At the vdW-DF level, Ni2Si2Zr (space group I4/mmm) (+1% biaxial strain in the (001) plane) shows a near-Fermi-level density of states (DOS, window half-width ≈ 0.2 eV) of 0.554 states/eV per atom. According to r²SCAN, CsPbBr3 (space group Cmcm) (-2% uniaxial strain along [100]) has a strain energy Es of 1.081 meV/atom and a σ_uniaxial (tensile > 0) of -0.424 GPa. According to LDA, PtS (space group P42/m) (-2% biaxial strain in the (100) plane) (remark: doubtful: the gap is so narrow that the bands may be crossed or inverted) has a calculated electronic band gap of 0.06 eV. In experiments on PtS (tetragonal, B17, P42/mmc), the band gap is 0.64 eV (polycrystal, thermal gap, p-type). According to MACE-MPA-0 (machine-learned potential), Cu9GeZn2 (space group P4/mmm) has a ΔEf of -0.04 eV atom⁻¹. At the PBEsol level, CuIO2Sr2 (space group R-3m) shows a calculated smallest direct gap of 2.439 eV. According to r²SCAN, AsOSiV (space group Pmma) (on the lattice of CrAsSiO) has a calculated electronic band gap of 0.00 eV. According to LDA, O4PtSe (space group Cmcm) (at 7.5 GPa) (remark: doubtful) has a directionally averaged hole effective mass (harmonic mean) of 1.649 m_0. According to WC, Ni2Si2Zn (space group C2/m) has a near-Fermi-level density of states (DOS, window half-width ≈ 0.2 eV) of 0.319 states/eV per atom. According to r²SCAN, Cd2GeP2Sb2Sn (space group C2) (on the lattice of Cd2SnGeP2As2) has a mean NN distance of 2.436 angstrom and a mean distance between the antimony site and the 4 closest atoms of 2.659 angstrom. According to PET-OMat-S (machine-learned potential), AuZn5 (space group P21/m) (-0.75% biaxial strain in the (010) plane) has a strain energy Es of 0.441 meV/atom and a ⟨σ∥⟩ (tension positive) of -0.585 GPa. According to r²SCAN, Co4GeMn2Si (space group P4/mmm) (-2% biaxial strain in the (001) plane) has a net magnetic moment μ of 1.25 μB per atom. At the r²SCAN level, In6Zr (space group Fm-3m) shows a unit-cell edge length a of 8.906 angstrom, a calculated density of 7.336 g/cm3 and a mean NN distance of 3.149 angstrom. At the r²SCAN-L level, La6O6SeS2 (space group P-31m) shows an electron effective mass m* of 0.94 m_0. According to r²SCAN, PuTe (space group Pm-3m) (remark: doubtful) has a bulk elastic modulus of 61 GPa. Experiment gives PuTe (Fm-3m) a bulk modulus of 34 GPa (high-pressure X-ray diffraction). According to HSE06, Mg2O4Sn (space group C2/m) has an electron effective mass m* of 0.32 m_0. At the RPA@r²SCAN level, ScTa3 (space group Fm-3m) (remark: doubtful: it includes the strain energy of another functional's geometry) shows a ΔEf of 0.24 eV atom⁻¹. At the PET-OMat-S (machine-learned potential) level, AgCoIrTi (space group P4222) shows a ΔEf of -0.13 eV atom⁻¹. At the PBEsol level, AmSb (space group R-3m) shows a V/N of 30.1 Å3/atom. In experiments on AmSb (Fm-3m), the volume is 30.37 Å³/atom (diffraction). According to PBEsol, Sc2Pd2Pb (space group P4/mbm) (-1.5% biaxial strain in the (110) plane) has a V/N of 18.7 Å3/atom. According to PBEsol, Ca3Y (space group P4/nmm) has a V/N of 37.7 Å3/atom. According to PBEsol+D3(BJ), Mg3N3P (space group P63/mmc) (at 6 GPa) has a V/N of 12.0 Å3/atom. At the LDA level, Al2Co4CuNi (space group Cmmm) (remark: doubtful: it includes the strain energy of another functional's geometry) shows a ΔEf of -0.18 eV atom⁻¹. At the LDA level, thortveitite-type As2Mg2O7 (space group C2/m) (+2% uniaxial strain along [010]) shows a calculated smallest direct gap of 3.391 eV. At the PBEsol level, C4H14Br2CoN2O6 (space group P21/c) (on the lattice of C4H14Cl2CoN2O6) (remark: doubtful) shows a directionally averaged hole effective mass (harmonic mean) of 5.749 m_0.